We ran optB86b-vdW on the (001) surface of TiNbN2 in I41/amd (6.4 Å film) and found that its calculated band gap is 0.00 eV. We ran DFT-PBE on a (010) slab of Al5In in C2/m (film 13.6 angstroms in thickness) and found that its calculated band gap is 0.00 eV. When C2SiTi in P3m1 is calculated with hybrid DFT (HSE06), the calculated band gap is 1.67 eV. We ran DFT (r2SCAN) on a (101) slab of vanadium diantimonide in I4/mcm (film 6.3 angstroms in thickness) (remark: doubtful) and found that its calculated band gap is 0.00 eV. We ran DFT (r2SCAN) on the (001) surface of LaB12 in Fm-3m (7.6 Å film) and found that its calculated band gap is 0.00 eV. When 3R-tungsten disulphide is calculated with rSCAN, the calculated band gap is 1.00 eV. Experiment gives WS2 (R3m) an optical gap of 2.07 eV (3R). When hafnium zirconate in Pmmm is calculated with DFT-PBEsol, the calculated band gap is 3.53 eV. We ran HSE06@PBE on an ultrathin sheet of m-gallium(II) telluride (number of layers: 1) and found that its calculated band gap is 2.00 eV. Experimentally, GaTe (C2/m) has a band gap of 1.67 eV (nanostructure, 4 layers, room-temperature photoluminescence peak). When tetragonal zircon bismuth orthovanadate is calculated with hybrid DFT (HSE06), the calculated band gap is 3.82 eV. We ran DFT (r2SCAN) on CdHgSeTe in R3m and found that its calculated band gap is 0.00 eV. We ran HSE06@PBE on the (010) surface of K3Na2Cl5 in Immm (12.1 Å film) and found that its calculated band gap is 6.25 eV. When a (110) slab of strontium monotelluride (thickness ~9 Å, Pb replacing the outermost Sr atoms) is calculated with hybrid DFT (HSE06), the calculated band gap is 1.22 eV.